## copper, +1.5% biaxial strain in the (001) plane
RPBE results
N(E) within ~0.2 eV of EF: 0.300 states/eV per atom
average Fermi velocity: 11.15 10⁵ m/s
polarization-averaged intraband plasma energy: 8.930 eV
ħω_p,ab: 8.942 eV
bare c-axis plasma frequency ωp,c: 8.905 eV
ρ0λ averaged over transport directions: 6.964 10⁻¹⁶ Ω m²
lab value: unstrained Cu (Fm-3m): plasma energy 9.3 eV (optical constants), plasma energy 8.8 eV (Drude fit to optical data), plasma energy 8.9 eV

## trigonal InCuPd₂ (space group P3m1)
optB88-vdW results
N(E) within ~0.2 eV of EF: 0.477 states/eV per atom
average Fermi velocity: 5.627 10⁵ m/s

## full-Heusler SnPt₂Sc
WC results
N(E) within ~0.2 eV of EF: 0.519 states/eV per atom
average Fermi velocity: 6.444 10⁵ m/s

## NiAg2Al (space group F-43m), on the lattice of NiCu2Al
LDA results
N(E) within ~0.2 eV of EF: 0.316 states/eV per atom
average Fermi velocity: 10.29 10⁵ m/s
max. atomic spin moment ms: 0.000 μB

## tetragonal osmium dioxide (space group P4₂/mnm)
PBE results
N(E) within ~0.2 eV of EF: 0.500 states/eV per atom

## IrAl3 (space group P63/mmc), -4.5% biaxial strain in the (0001) plane, other dimensions held
optB88-vdW results
N(E) within ~0.2 eV of EF: 0.225 states/eV per atom

## C15 Ir₂Y (space group Fd3̄m)
PBE results
N(E) within ~0.2 eV of EF: 0.594 states/eV per atom

## tetragonal AlIrRhTi (space group P4mm)
LDA results
N(E) within ~0.2 eV of EF: 0.793 states/eV per atom
average Fermi velocity: 3.055 10⁵ m/s

## trigonal Al₃NiCu (space group P3m1), on the lattice of PtNiAl3
RPBE results
N(E) within ~0.2 eV of EF: 0.205 states/eV per atom

## rhombohedral Nb₃CN (space group R3m)
PBE results
N(E) within ~0.2 eV of EF: 0.541 states/eV per atom

## tetragonal aluminum (space group I4₁/amd)
PW91 results
N(E) within ~0.2 eV of EF: 0.502 states/eV per atom
average Fermi velocity: 13.60 10⁵ m/s
polarization-averaged intraband plasma energy: 12.32 eV
ħω_p,ab: 11.91 eV
bare c-axis plasma frequency ωp,c: 13.12 eV
ρ0λ averaged over transport directions: 4.846 10⁻¹⁶ Ω m²
lab value: Al (Fm-3m): plasma energy 14.98 eV, plasma energy 14.8 eV, product of resistivity and mean free path 7.6 10⁻¹⁶ Ω m² (single crystal, by Fuchs' model, residual resistivity against thickness)

## 211 MAX phase AlNb₂C, +3.6% uniaxial strain along [0001]
PBEsol results
N(E) within ~0.2 eV of EF: 0.398 states/eV per atom
total energy per atom referenced to zero strain: 13.30 meV atom⁻¹
axial stress under uniaxial loading (tensile positive): 8.466 GPa